crystal, symmetry, case, expt., theory, remark, result
Na7LiO4, P-43m, -, -, PBEsol, -, highest Γ-point phonon frequency of the simulation cell 378.3 1/cm
C3 Ge1 Si4, P-43m, at 1.5 GPa, -, r2SCAN, -, cell parameter a 4.646 Å; density 3.660 g/cm³; mean nearest-neighbour distance 1.988 Å; shortest Ge–neighbor distance in the first coordination shell 2.190 Å; maximum distance from Ge to its first-shell neighbors 2.190 Å; volume strain εV -0.892 %
As2 Ca1 Zn2, P-3m1, -, -, PET-OMAD-S (machine-learned potential), -, K0 62 GPa
Ba3 Mg1 Te4, Pm-3m, -, -, WC, doubtful: the cell and its end members may not have kept one structure, enthalpy of mixing ΔH_mix from the Fm-3m end members BaTe and MgTe 135.1 meV/atom
Be1 S1 Te1 Zn1, Pm, -, -, PBEsol, -, enthalpy of formation -0.58 eV per atom
Al1 Ni6 Zr1, P4/mmm, "+3% biaxial strain in the (110) plane, other dimensions held", -, LDA, -, density of states within about 0.2 eV of the Fermi energy 0.825 states/eV per atom
ordered PbSe0.5Te0.5, R-3m, "+3% biaxial strain in the (0001) plane, other dimensions held", -, r2SCAN, -, mean nearest-neighbour distance 3.224 Å; shortest Te–neighbor distance in the first coordination shell 3.305 Å; maximum distance from Te to its first-shell neighbors 3.310 Å
Au1 Cr1 Zr2, Fm-3m, on the lattice of Zr2MoAu, -, PBEsol+DMFT, -, largest paramagnetic-state d-shell local moment at long times 1.566 μ_B; largest instantaneous d-shell moment m_inst 2.521 μ_B; quasiparticle mass enhancement 1.978
AgGaGeSe4, I-4, -, -, r²SCAN+D3(BJ), -, enthalpy of formation -0.44 eV per atom
Ca3Zn2Ga, P4/mmm, -, -, HSE06, -, density of states within about 0.4 eV of the Fermi energy 0.485 states/eV per atom
Ir1 Mg3 Sc4, P4/mmm, -, -, vdW-DF-cx, -, density of states within about 0.2 eV of the Fermi energy 0.926 states/eV per atom
C3 Si2 Sn5, Cm, -, -, r²SCAN+SOC, doubtful: it includes the strain energy of another functional's geometry, enthalpy of formation 0.64 eV per atom
Al1 B1 N1 Sb1, Pmm2, -, -, r2SCAN, -, density of states within about 0.2 eV of the Fermi energy 0.231 states/eV per atom; average electron speed at the Fermi level 7.471 10⁵ m/s
Mg4NiRh, Cmmm, -3% biaxial strain in the (010) plane, -, r2SCAN, -, density of states within about 0.2 eV of the Fermi energy 0.352 states/eV per atom; E_strained − E_unstrained 12.88 meV/atom; avg. in-plane stress (+ = tension) -4.363 GPa
Co1 Ni5, P4/mmm, +0.8% uniaxial strain along [110], -, r2SCAN, -, density of states within about 0.2 eV of the Fermi energy 1.068 states/eV per atom; spin polarisation of the electronic states near the Fermi level -75.59 %; maximum spin magnetic moment on a single atom 1.983 μ_B; E_strained − E_unstrained 0.364 meV/atom; uniaxial stress σ (positive in tension) 1.337 GPa
NiAs-type TiS, -, +3% shear strain between [11-20] and [1-100], -, vdW-DF2, -, lowest ω_opt(Γ) (< 0 if imaginary) 202.8 1/cm
Ca1 Ge2 Mn1 Ni1, I-4m2, -, -, LDA, -, theoretical bandgap energy 0.00 eV
Cr1 Cu2 O2, P-3m1, -, -, MACE-MPA-0 (machine-learned potential), not the ground state, volume 11.8 A^3/atom
Br6 Cd1 K2 Sn1, R3, -, -, AM05, -, CBM effective mass 0.39 m0
GaAl3N4, R-3m, "+1.5% uniaxial strain along [1-100], other dimensions held", "GaAl3N4 (alloy, P63mc): band gap 5.2 eV (film, doped, 295 K, photoluminescence)", PBEsol, -, theoretical lowest direct bandgap 3.627 eV
Al3 As1 P2, Imm2, +1.6% biaxial strain in the (001) plane, -, GFN1-xTB (tight binding), -, volume 21.7 A^3/atom
Cu5In, P-62m, -, -, PBEsol, -, volume 12.8 A^3/atom
ordered In0.2Al0.8N, Imm2, -, -, r2SCAN, doubtful, orientationally averaged effective hole mass (harmonic average) 1.104 m0
PdCu3N, Pm-3m, -, -, LDA, -, enthalpy of formation -0.02 eV per atom
Mg2BN2Br, C2/c, at 8 GPa, -, r2SCAN, without LO-TO splitting, top zone-centre optical mode 1835 1/cm
L21 MnNi2Al, -, -, -, HISS, doubtful, volume 12.5 A^3/atom
KMgCuSe2, P2/c, at 2 GPa, -, DSH, -, theoretical bandgap energy 4.19 eV
isokite (CaMgPO4F), -, +2.25% shear strain between [100] and [010], -, PBEsol, -, E_strained − E_unstrained 0.261 meV/atom; shearing stress (τ) 0.730 GPa
CdBeZn2S4, P3m1, -, -, LDA, -, enthalpy of formation -0.86 eV per atom
HfTeF2, R3m, -, -, PET-MAD-S 1.6 (machine-learned potential), -, K0 105 GPa
C15 TaV2, -, -, -, mBEEF, -, density of states within about 0.2 eV of the Fermi energy 1.446 states/eV per atom
Cl5 Fr2 Li3, C2/m, -, -, HSE06, -, density 3.796 g/cm³; mean nearest-neighbour distance 2.610 Å; cell parameter a 15.34 Å; unit cell dimension b 4.195 Å; length of lattice vector c 9.598 Å; lattice angle β of the conventional cell 114.2 deg